DFT results

Crystal, Symmetry, Case, measured, Functional, Result
La3YI2O12Cl2, P2, -, -, r2SCAN, net spin moment 0.00 μ_B/atom
RbThTeF3, P3m1, wavelength: 1064, -, "at 1064 nm, r2SCAN carried to HSE06's gap by Miller's rule", effective nonlinear coefficient d_eff at 1064 nm in the optimum phase-matching direction 14.39 pm/V; phase-matched second-harmonic figure of merit d_eff²/n³ at a fundamental wavelength of 1064 nm 23.89 pm²/V²; powder d_eff (λ = 1064 nm) 11.54 pm/V; maximum SHG coefficient d for parallel pump and harmonic polarizations at 1064 nm 17.21 pm/V
SnTeZr, P4/nmm, -, -, r2SCAN, net spin moment 0.00 μ_B/atom
SiTeZr, P4/nmm, -, "density 6.309 g/cm³ (tetragonal, X-ray density from lattice parameters)", r2SCAN, mass density 5.91 g cm⁻³; E_hull (compound itself excluded from the hull) -36 meV per atom; cohesive energy per atom 5.10 eV atom⁻¹; DOS at E_F 0.23 per eV per atom
Sc(SCN)2Cl, C2/m, -, -, r2SCAN+D4, lowest optical phonon frequency 73 cm⁻¹; ω_max(Γ) with LO–TO splitting 2194 cm⁻¹; summed width of the hyperbolic frequency windows 300 cm⁻¹; lowest polar phonon frequency 73 cm⁻¹
Bi2Li3Y, Pmn2_1, -, -, HSE06, calculated E_gap 0.89 eV
Cu3KTe2, C2/m, -, -, HSE06, calculated E_g (direct) 1.13 eV
scheelite-type AsLaO4, -, -, -, r2SCAN, net spin moment 0.00 μ_B/atom
Mn2O3, R-3, "double counting: following, kelvin: 600", "Mn2O3 (ζ, perovskite, P-1): band gap 0.45 eV (direct)", "PBEsol+DMFT at 600 K, paramagnetic", "DMFT bandgap E_g in the PM phase 2.7 eV; maximum persistent local moment μ_loc (one Cartesian component, paramagnetic DMFT) 4.8 Bohr magnetons; max. local √⟨m_z²⟩ (DMFT) 4.81 Bohr magnetons"
Al2MnTe4, I-4, -, -, r2SCAN+rVV10, "electron DOS mass 1.21 m0; electron effective mass in the lightest direction 1.38 m0; heaviest principal electron mass 1.77 m0; energy of the next band above the CBM at the same k-point, relative to the CBM 0.08 eV; hole density-of-states effective mass 2.28 m0; smallest principal effective mass of holes 1.27 m0"
As2Nb, C2/m, -, -, r2SCAN, net spin moment 0.00 μ_B/atom
CuH2Na, I-42d, -, -, HSE06, calculated E_g (direct) 3.90 eV
Pd3SbSr, P4mm, -, -, r2SCAN, net spin moment 0.00 μ_B/atom
LiPt, P-6m2, -, -, r2SCAN, "ρ_ph(300 K) along the most conductive axis 3.25 micro-ohm cm; ρ_max/ρ_min over crystal directions 3.60; Ziman resistivity ρ_e-ph at T = 77 K (r²SCAN) 0.72 micro-ohm cm; r2SCAN relative temperature coefficient of the electron-phonon resistivity, d(ln ρ)/dT, at 300 K 0.36 % per K; r2SCAN Drude scattering time τ at 300 K 23.0 fs; r2SCAN plasma frequency 7.05 eV"
H2Pt7Rh3, R-3m, -, -, r2SCAN, average volume per atom 12.8 A^3/atom
KO9TaW2, P3m1, -, -, r2SCAN, net spin moment 0.00 μ_B/atom
AsSr2, R-3m, -, -, r2SCAN, "line resistivity at 8 nm linewidth and 300 K (square cross-section, r2SCAN) 79.9 micro-ohm cm"
Mg2NbO6Sc, R3, -, -, HSE06, calculated E_gap 5.64 eV
CuLuSSe, P3m1, -, -, HSE06, calculated E_g (direct) 2.67 eV
stannite-type CuInMn2Se4, I-42m, -, -, r2SCAN, mass density 5.08 g cm⁻³; E_hull (compound itself excluded from the hull) 5 meV per atom; cohesive energy per atom 3.60 eV atom⁻¹
LiOH, P4/nmm, -, volume 9.08 Å³/atom (diffraction), r2SCAN+rVV10, average volume per atom 8.5 A^3/atom
RbY2CuS4, Cmcm, -, -, HSE06, enthalpy of formation -1.86 eV atom⁻¹
AsF6Na, R-3, -, -, r2SCAN+rVV10, average volume per atom 12.7 A^3/atom
SnNbCl7, Cm, -, -, HSE06, calculated E_gap 2.10 eV
B2 ScIr, Pm-3m, -, -, PBEsol, electrical resistivity of a square nanowire 8 nm wide at 300 K (with SOC) 30.9 micro-ohm cm
CdCl2F2Rb2, I4/mmm, -, -, HSE06, calculated E_gap 5.40 eV
ClNSW, C2, -, -, r2SCAN+rVV10, mass density 5.79 g cm⁻³; E_hull (compound itself excluded from the hull) 380 meV per atom; cohesive energy per atom 4.83 eV atom⁻¹
B2P2O7F2, P21212, -, -, HSE06, calculated E_g (direct) 7.99 eV
AgHgTaSe4, I-4, -, -, HSE06, calculated E_gap 1.09 eV
Ca2WO5, P21/c, -, -, HSE06, calculated E_gap 4.89 eV
Cl6HfZr2, Cm, -, -, r2SCAN+rVV10, vertical energy spacing from the valence band edge to the next band below 0.01 eV; smallest vertical gap to the next band up among states near the conduction band edge 0.03 eV; smallest separation ΔE_min to the next band for near-edge hole states 0.00 eV; average in-plane hole effective mass 0.45 m0
AuPb2, Pa-3, -, AuPb2 (I4/mcm): volume 25.13 Å³/atom (diffraction), r2SCAN, average volume per atom 28.4 A^3/atom